Calculated properties

Q: What does SevenNet-0 (machine-learned potential) give for Zn3HgSe4 [Fmm2] (Amm2 order)?
A: The average volume per atom is 25.4 Å^3/atom.

Task: estimate the PET-MAD-S 1.6+D3(BJ) (machine-learned potential) result for C28H24N2O4S4 [P-1].
Answer: average volume per atom 10.2 Å^3/atom
When it is measured, the volume is 10.78 Å³/atom (296 K, diffraction).

Task: estimate the PET-OMat-S (machine-learned potential) result for Fe3Ir [P4/mmm] (+1.2% biaxial strain in the (001) plane).
Answer: average volume per atom 12.9 Å^3/atom

Q: What does PBEsol give for V5CrMn6 [Immm]?
A: The average volume per atom is 11.4 Å^3/atom.

Task: estimate the PBEsol result for LiAg2Cl3 [Cmmm] (remark: doubtful: it relaxed to a cell whose proportions differ from the given one's by over 8%).
Answer: average volume per atom 19.4 Å^3/atom

Q: What does BEEF-vdW give for Ca2MgCu2 [Immm]?
A: The average volume per atom is 24.0 Å^3/atom.

Task: estimate the PET-OMat-S (machine-learned potential) result for CsPbBr3 [Cmcm] (-2% uniaxial strain along [100]).
Answer: average volume per atom 40.4 Å^3/atom
As measured, unstrained CsPbBr3 (Pnma) has a volume of 39.83 Å³/atom (diffraction).

Task: estimate the PBEsol result for RbScGaF7 [Amm2].
Answer: average volume per atom 13.4 Å^3/atom